Simulation summary

| Formula | Space group | Method | Remark | Heat of formation [eV atom⁻¹] | experimental value |
|---|---|---|---|---|---|
| La2PdAl2 | C2/m | HSE06 | doubtful: it includes the strain energy of another functional's geometry | -0.70 | - |
| Ru4NiAl3Ge2 | C2/m | PET-OMat-S (machine-learned potential) | - | -0.52 | - |
| Al5 Ni1 | P-3m1 | r2SCAN | - | -0.15 | - |
| C4 Mo1 Nb2 Ti1 | I-4m2 | r2SCAN | - | -0.62 | - |
| Bi1 P3 S4 Y4 | I-42m | r2SCAN | - | -1.70 | - |
| Cd1 Ga1 N1 O1 | Pca21 | r2SCAN | - | -0.93 | - |
| avogadrite (potassium borofluoride) | Pnma | rev-vdW-DF2 | doubtful: it includes the strain energy of another functional's geometry | -3.04 | formation enthalpy = -1884 kJ/mol (298 K, Kubaschewski's thermochemical tables) |
| La5PSb4 | I4/mmm | LDA | doubtful: it includes the strain energy of another functional's geometry | -1.28 | - |
| Ga2 Pd9 Ta1 | I4/mmm | BEEF-vdW | doubtful: it includes the strain energy of another functional's geometry | -0.44 | - |
| Sc3AuO6 | P-1 | r2SCAN | - | -2.93 | - |
| Ag2 Ba1 Ga1 Ge1 | P4/nmm | r2SCAN+SOC | doubtful: it includes the strain energy of another functional's geometry | -0.31 | - |
| ordered TaSe0.75S1.25 | Cm | r2SCAN+D3(BJ) | doubtful: it includes the strain energy of another functional's geometry | -1.10 | - |
| Ga1 Rh2 Si1 Y1 | P4/nmm | PBEsol | - | -1.01 | - |
| Mo3 N4 Ti1 | P3m1 | AM05 | doubtful: it includes the strain energy of another functional's geometry | -0.82 | - |
| Au2 Cu3 Pd3 | Cmmm | r2SCAN | - | -0.12 | - |
| Au2 Br8 Cl4 Cu2 K3 Rb1 | P-4m2 | MACE-MPA-0+D3(BJ) (machine-learned potential) | - | -1.14 | - |
| Cd3 Mg1 Se3 Te1 | P3m1 | r2SCAN+D3(BJ)+SOC | doubtful: it includes the strain energy of another functional's geometry | -0.83 | - |
| N3 P5 Sn4 | R3 | WC | doubtful: it includes the strain energy of another functional's geometry | 0.08 | - |
| V5InBC | Imm2 | PBEsol | - | -0.26 | - |
| Cu2 O1 Ti3 | P4132 | r2SCAN+rVV10 | doubtful: it includes the strain energy of another functional's geometry | -1.06 | - |
| InGa3As4 | Amm2 | LDA | doubtful: it includes the strain energy of another functional's geometry | -0.20 | - |
| ZrNbFe2P2 | Pmn21 | SCAN | doubtful: it includes the strain energy of another functional's geometry | -0.91 | - |
| Cd2 Cu4 Ge1 Se4 Si1 Te4 | P1 | HSE06 | - | -0.39 | - |
| C1 N1 Nb1 Ti1 | I41md | BEEF-vdW | doubtful: it includes the strain energy of another functional's geometry | -1.07 | - |